Ni₂Fe₃(10-11) slab (R-3m, no. 166), slab thickness = 9.9 Å by r2SCAN -> vacuum work function 4.4 eV
Cs₄Si₂As₃P (Cm, no. 8) by PBEsol -> mean atomic volume 34 Å3/atom
GaIn₂NAs₂(100) slab (Imm2, no. 44), slab thickness = 3.8 Å by PBEsol -> theoretical lowest direct bandgap 1.618 eV
CdZn5S6 (P3m1), neutral Zn vacancy (site 3 of 5), 36-atom cell by PBEsol (remark: doubtful: the moment doesn't fit the electron count, so bands are partly filled on this k-mesh) -> theoretical largest spacing between adjacent energy levels near the Fermi level 1.476 eV, theoretical HOMO-LUMO gap 0.000 eV
orthorhombic platinum silicide(001) slab, slab thickness = 5.9 Å by r2SCAN -> density of states within about 0.2 eV of the Fermi energy 0.499 states/eV per atom
zincblende zinc telluride(110) slab, slab thickness = 8.5 Å by PBE -> valence band maximum below the vacuum level 5.1 eV [lab value: ionisation energy 5.76 eV ((110) face)]
In₂Au(100) slab (P4/nmm, no. 129), slab thickness = 5.3 Å by r2SCAN+rVV10 -> theoretical band gap 0.0 eV [lab value: bulk In2Au (Fm-3m): band gap 0 eV (a metal, no gap)]
Ga₃AlAg₄Se₄Te₄ (C2, no. 5) by PBE -> effective mass of electrons 0.06 m0
2H-NbS2 (P63/mmc), sheet, 3 layers by PBE+SOC -> density of states within about 0.2 eV of the Fermi energy 0.848 states/eV per atom
Ge₂Si (C2/m, no. 12), neutral missing Ge atom (next to 3 Ge and 1 Si), biaxially strained by +0.5% in the (001) plane ({311} in cubic notation), cell of 36 atoms, germanium-rich conditions by PET-OMat-S (machine-learned potential) -> formation energy E_f 2.7 eV
indium oxide (In₂O₃) (Pbcn, no. 60), (010) surface plane, slab thickness = 8.4 Å by PBE -> ⟨dNN⟩ 2.122 Å, height difference between the highest and lowest nuclei in the film 7.814 Å, min. internuclear distance 2.032 Å
wurtzite zinc sulfide by revTPSS -> theoretical band gap 2.4 eV [lab value: band gap 3.91 eV (2H, 2 K, gap at Gamma)]
KRbCl₂(11-20) slab (R-3m, no. 166), slab thickness = 4.5 Å by PBEsol -> ⟨dNN⟩ 2.986 Å, height difference between the highest and lowest nuclei in the film 2.192 Å, min. internuclear distance 2.950 Å
FeCo3Pd2 (P3m1), Cu substituting for Fe (next to 6 Fe and 6 Pd), 25% Cu by PBEsol -> cell parameter a 2.598 Å, unit-cell edge length c 24.86 Å, ⟨d⟩ from the doped site to its 12 NNs 2.619 Å, relative change in mean atomic volume -0.059 %
wurtzite gallium arsenide, substitutional Sc impurity at the Ga site, on 1 of 24 sublattice sites by r2SCANh -> theoretical largest spacing between adjacent energy levels near the Fermi level 1.647 eV, theoretical HOMO-LUMO gap 1.647 eV [lab value: undoped GaAs (zincblende, F-43m): band gap 1.42 eV (297 K, earlier measurement quoted from literature)]
CuNi₂Ir(110) slab (Pmmm, no. 47), slab thickness = 4.2 Å by LDA -> density of states within about 0.2 eV of the Fermi energy 1.636 states/eV per atom, degree of spin polarisation around EF -16.53 %, maximum site-projected spin moment 0.473 μB
lithium disilicate (Li₂Si₂O₅) (P2, no. 3), substitutional vanadium impurity at the Si site, on 1 of 8 sublattice sites by PBE -> theoretical largest spacing between adjacent energy levels near the Fermi level 2.733 eV, theoretical HOMO-LUMO gap 0.590 eV
tetradymite-type Sb2SeTe2 (R-3m) by LDA -> mean atomic volume 29 Å3/atom [lab value: volume 30.32 Å³/atom (302 K, diffraction)]
AlTaO4 (C2/m), (100) surface, 11.6 Å film by HSE06@PBE -> theoretical lowest direct bandgap 5.914 eV
B4SbP3 (P-43m) by PET-MAD-S 1.6+D3(BJ) (machine-learned potential) -> mean atomic volume 13 Å3/atom
PtCoO2 (R-3m), (11-20) surface, 8.4 Å film by PET-MAD-S 1.6 (machine-learned potential) -> surface energy γ 2.1 J/m^2
CdLi (Fd-3m, no. 227) by PBE+D3(BJ) -> density of states within about 0.2 eV of the Fermi energy 0.307 states/eV per atom, mean Fermi velocity ⟨vF⟩ 10.79 10⁵ m/s
Bi₂ZnSe₄ (R-3m, no. 166) by PET-OMAD-S+D3(BJ) (machine-learned potential) -> mean atomic volume 24 Å3/atom
KNaTeO3 (P3) by PBEsol (remark: doubtful: the cell and its end members may not have kept one structure) -> enthalpy of mixing ΔH_mix from the P-3 end members K₂TeO₃ and Na₂TeO₃ 16.78 meV per atom